With DFT-r2SCAN, we obtain for the (11-20) face of Ag-Cu-In compound Ag2Cu2In (space group R-3m, rhombohedral) (10.1 Å thick) an electron work function of 4.15 eV. With DFT-r2SCAN, we obtain for the Ir-Co-Ni compound IrCo3Ni (space group Cm, monoclinic) a cell length a of 4.460 Å, a cell length b of 2.574 Å, a cell parameter along the c axis of 10.35 Å, a density of 12.08 g/cm3, an average nearest-neighbour interatomic distance of 2.493 Å and an average nearest-neighbor distance around Ir (CN = 12) of 2.595 Å. With DFT-HSE06, we obtain for Al2B4PAs5 (space group Cm, monoclinic) a calculated largest eigenvalue gap in the neighborhood of the Fermi level of 1.213 eV and a calculated energy gap between occupied and unoccupied states of 1.213 eV. With MS1, we obtain for neutral Hf on the Ta site (Hf_Ta) in hafnium tantalum carbide (Hf3Ta2C5) (space group C2/m, monoclinic) (30-atom simulation cell) a density of states N(E) averaged over approximately EF ± 0.4 eV of 0.230 states/eV per atom. With rev-vdW-DF2, we obtain for neutral Al on the Mo site (Al_Mo) (next to 12 Al) in W-Mo-Cu-Al compound WMo3Cu2Al10 (space group Cmmm, orthorhombic) (32-site supercell, all Δμ = 0 relative to the elemental phases) (remark: doubtful: it includes the strain energy of another functional's geometry) a ΔEf of 2.14 eV. With EV93, we obtain for the (001) face of zirconium titanium carbide (Zr4TiC5) (space group I4/mmm, tetragonal) (11.5 Å thick) an electron work function of 3.48 eV. Calculations on InAl4As2Sb3 (space group R3m, rhombohedral) with SevenNet-0 (machine-learned potential) yield a formation energy per atom of -0.25 eV per atom. Calculations on the (100) surface of Ta2NbGa2 (space group P4/mbm) (10.3 Å film) with DFT-r2SCAN yield a γ_surf of 2.85 J/m². With r2SCAN+SOC, we obtain for Ga replacing Ge (Ga_Ge) in lutetium cobalt germanide (LuCo2Ge2) (space group I4/mmm, tetragonal) (1 out of 10) a substitution energy E_sub of 0.30 eV. Calculations on praseodymium iron silicide (PrFe2Si2) (space group I4/mmm, tetragonal) with DFT-r2SCAN (remark: doubtful: it relaxed to a cell whose proportions differ from the given one's by over 8%) yield a volume of 16.4 A^3/atom. When it is measured, the volume is 16.21 Å³/atom (diffraction). Calculations on the (11-20) face of cesium thallium zinc antimonide (CsTlZn2Sb2) (space group P-3m1, trigonal) (11.3 Å thick) with HISS yield a calculated Eg (direct) of 0.998 eV. With DFT-HSE06, we obtain for Si replacing S (Si_S) (site 4 of 6) in triclinic NbS3 (1 out of 24) (remark: doubtful: it includes the strain energy of another functional's geometry) a substitution energy E_sub of 2.78 eV.